β-MgCl2 (P-3m1) by HSE06 → theoretical lowest direct bandgap 6.887 eV [expt.: MgCl2 (R-3m): band gap = 9.2 eV]
AlB3N3P (P-6m2) by HSE03 → theoretical lowest direct bandgap 1.110 eV
Ag4FCl3 (P4/mmm), -1% biaxial strain in the (110) plane by PBEsol → theoretical lowest direct bandgap 1.900 eV
Pb1 S1 Se1 Sn1 (P3m1) by B3LYP (remark: doubtful: the step to a band edge, which was taken from another method's bands, may not hold here) → theoretical lowest direct bandgap 1.138 eV
BiTeCl (P63mc), -0.75% uniaxial strain along [0001] by r²SCAN+D3(BJ) → theoretical lowest direct bandgap 1.515 eV [expt.: BiTeCl (P63mc): band gap = 0.77 eV (an absorption edge that doping may raise slightly, at 5 K, by infrared transmission, on thin flakes)]
Al1 Ga2 N3 (R3), (0001) biaxial strain, ε = +1.2% by optB88-vdW → theoretical lowest direct bandgap 2.311 eV [expt.: Al1 Ga2 N3 (alloy, P63mc): band gap = 4.09 eV (film, photoluminescence peak)]
MgCdZn2O4 (P3m1) by r²SCAN0 → theoretical lowest direct bandgap 3.016 eV
As1 F1 Mg2 (R-3m), P = 10 GPa by PBEsol → theoretical lowest direct bandgap 1.715 eV
Be3 O4 Zn1 (Amm2) by HSE06@PBE → theoretical lowest direct bandgap 5.463 eV
Nb1 O4 Y1 (Cmmm) by HSE06@PBE → theoretical lowest direct bandgap 4.386 eV [expt.: Nb1 O4 Y1 (monoclinic fergusonite, C2/c): band gap = 4.56 eV (powder, 300 K, diffuse reflectance)]
ordered MoSe0.5Te1.5, sheet by optB88-vdW → theoretical lowest direct bandgap 1.245 eV
cubic WO3, (001) biaxial strain, ε = +0.5% by PBE0@PBE → theoretical lowest direct bandgap 3.777 eV [expt.: unstrained WO3 (P21/c): smallest direct gap = 3.5 eV (direct optical gap, photoelectrochemical)]